When crednerite CuMnO2 is calculated with vdW-DF2, the G_iso is 39.2 GPa, the isotropic Young's modulus is 103 GPa, the ν_iso is 0.315, the stiffness matrix element C11 is 84.5 GPa, the stiffness matrix element C12 is 45.9 GPa and the stiffness matrix element C13 is 53.6 GPa. We ran HSE06 on ferroelectric LN and found that its G_iso is 65.4 GPa, its isotropic Young's modulus is 165 GPa, its ν_iso is 0.261, its stiffness matrix element C11 is 205 GPa, its stiffness matrix element C12 is 61.0 GPa and its stiffness matrix element C13 is 66.0 GPa. Experimentally, LiNbO3 (R3c) has a shear modulus of 68 GPa, a Young's modulus of 170 GPa, a Poisson's ratio of 0.25, a C11 of 203 GPa (single crystal), a C12 of 53 GPa (single crystal) and a C13 of 75 GPa (single crystal). When α-iron sesquioxide in R-3c, No. 167 is calculated with PBE0, the G_iso is 93.9 GPa, the isotropic Young's modulus is 247 GPa, the ν_iso is 0.314, the stiffness matrix element C11 is 372 GPa, the stiffness matrix element C12 is 177 GPa and the stiffness matrix element C13 is 143 GPa. In the lab, it shows a shear modulus of 95.2 GPa (hematite), a Young's modulus of 200 GPa (hematite, approximate), a Poisson's ratio of 0.308 (hematite, polycrystal, 298 K, ultrasonic interferometry) and a C11 of 355.9 GPa (single crystal, 298 K, ultrasonic). When TbVO4 in I41/amd is calculated with vdW-DF-cx, the G_iso is 50.3 GPa, the isotropic Young's modulus is 135 GPa, the ν_iso is 0.338, the stiffness matrix element C11 is 254 GPa, the stiffness matrix element C12 is 48.9 GPa and the stiffness matrix element C13 is 84.0 GPa. When TbVO4 (I41/amd) is measured, the C11 is 240 GPa and the C12 is 55 GPa. When beta-magnesium silicide is calculated with revPBE+D3, the G_iso is 51.6 GPa, the isotropic Young's modulus is 121 GPa, the ν_iso is 0.170, the stiffness matrix element C11 is 129 GPa, the stiffness matrix element C12 is 27.0 GPa and the stiffness matrix element C13 is 27.0 GPa. Measurements on Mg2Si (Fm-3m) find a shear modulus of 47.6 GPa (single crystal, isotropic average of measured single-crystal elastic constants), a Young's modulus of 117 GPa, a Poisson's ratio of 0.18, a C11 of 121 GPa (single crystal, 298 K, adiabatic) and a C12 of 22 GPa (single crystal, 298 K, adiabatic). We ran PBEsol on B1 rubidium bromide and found that its G_iso is 6.95 GPa, its isotropic Young's modulus is 17.9 GPa, its ν_iso is 0.286, its stiffness matrix element C11 is 33.4 GPa, its stiffness matrix element C12 is 4.2 GPa and its stiffness matrix element C13 is 4.2 GPa. Experimentally, it has a shear modulus of 6.46 GPa (rock salt, single crystal, 300 K, Hill average of measured single-crystal constants, ultrasonic pulse), a Young's modulus of 17 GPa (polycrystal, 298 K), a Poisson's ratio of 0.298 (NaCl structure, polycrystal, 298 K, Voigt-Reuss-Hill average of single-crystal constants, from single-crystal elastic constants), a C11 of 31.63 GPa (NaCl type, single crystal, 298 K) and a C12 of 5 GPa (295 K). We ran vdW-DF-cx on hcp terbium metal in P6_3/mmc, No. 194 and found that its G_iso is 24.7 GPa, its isotropic Young's modulus is 62.0 GPa, its ν_iso is 0.256, its stiffness matrix element C11 is 74.6 GPa, its stiffness matrix element C12 is 23.1 GPa and its stiffness matrix element C13 is 24.9 GPa. Experimentally, it has a shear modulus of 22.1 GPa (CRC handbook value), a Young's modulus of 57.2 GPa (polycrystal, 298 K), a Poisson's ratio of 0.261 (α, 298 K), a C11 of 67.88 GPa (α, hcp, single crystal, 300 K, adiabatic), a C12 of 25 GPa (hexagonal, single crystal, 298 K) and a C13 of 22.99 GPa (single crystal, 295 K, ultrasonic pulse superposition). When PdH in Fm-3m is calculated with LAK, the G_iso is 34.3 GPa, the isotropic Young's modulus is 95.6 GPa, the ν_iso is 0.394, the stiffness matrix element C11 is 168 GPa, the stiffness matrix element C12 is 141 GPa and the stiffness matrix element C13 is 141 GPa. When diamond cubic Si in Fd-3m is calculated with rev-vdW-DF2, the G_iso is 62.5 GPa, the isotropic Young's modulus is 152 GPa, the ν_iso is 0.219, the stiffness matrix element C11 is 153 GPa, the stiffness matrix element C12 is 58.7 GPa and the stiffness matrix element C13 is 58.7 GPa. Measurements on it find a shear modulus of 63.7 GPa (diamond cubic, 300 K, square root of c44(c11-c12)/2 from single-crystal constants), a Young's modulus of 160 GPa (300 K, nominal value), a Poisson's ratio of 0.22 (diamond, single crystal), a C11 of 166 GPa (diamond, ultrasonic wave propagation), a C12 of 64 GPa (cubic, single crystal, 298 K) and a C13 of 67.4 GPa (single crystal, sample axes, axes 1 and 2 not cube axes, laser ultrasonics group velocity). We ran MS2 on orthorhombic samarium orthoaluminate and found that its G_iso is 122 GPa, its isotropic Young's modulus is 304 GPa, its ν_iso is 0.245, its stiffness matrix element C11 is 315 GPa, its stiffness matrix element C12 is 108 GPa and its stiffness matrix element C13 is 118 GPa. Experiment gives SmAlO3 (Pnma) a shear modulus of 123 GPa (perovskite, isotropic aggregate value). We ran r2SCAN+rVV10 on titanite-type CaSi2O5 in C2/c and found that its G_iso is 68.5 GPa, its isotropic Young's modulus is 183 GPa, its ν_iso is 0.335, its stiffness matrix element C11 is 284 GPa, its stiffness matrix element C12 is 93.4 GPa and its stiffness matrix element C13 is 98.2 GPa. When calcite (calcium carbonate) is calculated with PBE0, the G_iso is 34.1 GPa, the isotropic Young's modulus is 89.5 GPa, the ν_iso is 0.311, the stiffness matrix element C11 is 155 GPa, the stiffness matrix element C12 is 61.0 GPa and the stiffness matrix element C13 is 55.7 GPa. Measurements on CaCO3 (R-3c) find a shear modulus of 31.81 GPa (calcite, 298 K, Hill average of single-crystal stiffnesses, ultrasonic pulse), a Young's modulus of 88.3 GPa (polycrystal, pressed powder compact, 8 um particles, extrapolated to zero porosity, beam bending), a Poisson's ratio of 0.317 (calcite, 298 K, Hill average from measured single-crystal stiffnesses, ultrasonic pulse), a C11 of 137.4 GPa (calcite, single crystal, 298 K), a C12 of 55.78 GPa (calcite, single crystal, 300 K) and a C13 of 54.64 GPa (calcite, single crystal, 300 K). We ran r2SCAN+D3 on PrFe4P12 in Im-3 and found that its G_iso is 134 GPa, its isotropic Young's modulus is 318 GPa, its ν_iso is 0.190, its stiffness matrix element C11 is 361 GPa, its stiffness matrix element C12 is 76.2 GPa and its stiffness matrix element C13 is 76.2 GPa. We ran revTPSS on cubic SrTiO3 in Pm-3m and found that its G_iso is 118 GPa, its isotropic Young's modulus is 290 GPa, its ν_iso is 0.232, its stiffness matrix element C11 is 342 GPa, its stiffness matrix element C12 is 99.6 GPa and its stiffness matrix element C13 is 99.6 GPa. In the lab, it shows a shear modulus of 115 GPa, a Young's modulus of 285 GPa, a Poisson's ratio of 0.226 (perovskite, 298 K, Hill average of single-crystal elastic constants, ultrasonic pulse), a C11 of 318.1 GPa (single crystal, 293 K, ultrasonic) and a C12 of 100.64 GPa (cubic, single crystal, 298 K). We ran OFR2 on α-tantalum metal and found that its G_iso is 65.6 GPa, its isotropic Young's modulus is 178 GPa, its ν_iso is 0.357, its stiffness matrix element C11 is 281 GPa, its stiffness matrix element C12 is 171 GPa and its stiffness matrix element C13 is 171 GPa. As measured, it has a shear modulus of 69.2 GPa (bcc, polycrystal, 298 K), a Young's modulus of 186 GPa (wire), a Poisson's ratio of 0.342 (bcc, 298 K), a C11 of 261 GPa (cubic, single crystal, 298 K, adiabatic) and a C12 of 157.4 GPa (single crystal, 300 K, adiabatic). When CsCl-type LaAg is calculated with vdW-DF3-opt2, the G_iso is 15.4 GPa, the isotropic Young's modulus is 42.4 GPa, the ν_iso is 0.375, the stiffness matrix element C11 is 67.7 GPa, the stiffness matrix element C12 is 51.2 GPa and the stiffness matrix element C13 is 51.2 GPa. In the lab, LaAg (Pm-3m) shows a C11 of 60.3 GPa (270 K, elastic constant measurement) and a C12 of 43.2 GPa (270 K, elastic constant measurement).